Within rev-vdW-DF2, ZnGeO2 (Cmc21) is found to have a formation energy per atom of -1.3 eV/atom. lithium chloride (F-43m) was studied in r2SCAN+D3(BJ), where its calculated band gap Eg equals 6.9 eV. Experiment gives LiCl (phase not stated) a band gap of 9.4 eV (minimum gap). Within PBE, Ge2Sb2S5 (Cm) is found to have a density ρ of 4.055 g cm⁻³, a mean distance to the closest neighbouring atom of 2.491 angstrom, an a-axis length of 12.68 angstrom, a cell parameter along the b axis of 5.505 angstrom, a lattice parameter c of 8.952 angstrom and a cell angle beta (conventional cell) of 134.0 degrees. SrO (P63/mmc) (started as wurtzite) was studied in rigid-ion Morse (force field), where its energy relative to the rock-salt phase equals 152.3 meV/atom. PbSnO3 (Pnma) (on the lattice of PbZrO3) was studied in PBEsol, where its mean distance to the closest neighbouring atom equals 2.186 angstrom and its average Sn-site bond length (6 nearest neighbors) equals 2.098 angstrom. Within r2SCAN, ordered PbZr0.5Ti0.5O3 (Pmm2) (biaxial ε∥ = -1%, (010) plane) is found to have a calculated direct gap Eg,dir of 2.724 eV. SnCd3Se2Te2 (P4mm) (uniaxial strain ε = -0.8% along [110]) was studied in rev-vdW-DF2, where its strain averaged over the two transverse directions equals 0.199 %. Within RPBE+D3, ordered In0.5Ga0.5Se0.5Te0.5 (R3m) (biaxial ε∥ = -2.4%, (0001) plane) is found to have an energy relative to the unstrained structure of 9.461 meV/atom and a mean biaxial stress (tension positive) of -2.055 GPa. Within LDA, MnPb (P213) (remark: not the ground state) is found to have a DOS within ~0.2 eV of EF of 0.790 states/eV per atom, a spin polarization near the Fermi level of -45.49 % and a largest atomic spin magnetic moment of 4.082 Bohr magnetons. Bi2CoAlO6 (R3) was studied in MACE-MPA-0 (machine-learned potential), where its Hill-averaged shear modulus GH equals 43.24 GPa, its E_VRH equals 112.2 GPa, its c11 equals 198.4 GPa, its c12 equals 103.1 GPa, its c13 equals 34.24 GPa and its c33 equals 131.4 GPa. Mn4O3S3 (R32) (biaxial ε∥ = +3%, (0001) plane) was studied in PBE+D2, where its net magnetization equals 0.0 μB per atom. NaLaZr2O6 (P4/mmm) was studied in SevenNet-0 (machine-learned potential), where its bulk modulus B equals 162 GPa. Within rigid-ion Morse (force field), ferroelectric orthorhombic zirconium(IV) oxide is found to have a cell volume per atom of 11 Å³/atom. Experiment gives it a volume of 11.28 Å³/atom (diffraction). Within PBEsol, GeSi14C (P3m1) is found to have an a-axis length of 3.749 angstrom, a lattice parameter c of 24.90 angstrom, a density ρ of 2.617 g cm⁻³, a mean distance to the closest neighbouring atom of 2.268 angstrom, a shortest Si–neighbor distance in the first coordination shell of 1.927 angstrom and a distance from Si to its farthest first-shell neighbor of 2.395 angstrom. Within PBEsol, ordered In0.4Ga0.6P0.2As0.8 (R3m) (external pressure of 4 GPa) is found to have an a-axis length of 4.019 angstrom, a lattice parameter c of 49.38 angstrom, a density ρ of 5.549 g cm⁻³, a mean distance to the closest neighbouring atom of 2.415 angstrom, a shortest Ga–neighbor distance in the first coordination shell of 2.315 angstrom and a distance from Ga to its farthest first-shell neighbor of 2.442 angstrom. Within GFN1-xTB (tight binding), columbite titanium(IV) oxide (biaxial ε∥ = -3%, (010) plane) (remark: doubtful) is found to have a hole eff. mass (directional harmonic avg.) of 1.353 m_0. When unstrained TiO2 (anatase, I41/amd) is measured, the hole mass is 0.8 m_e.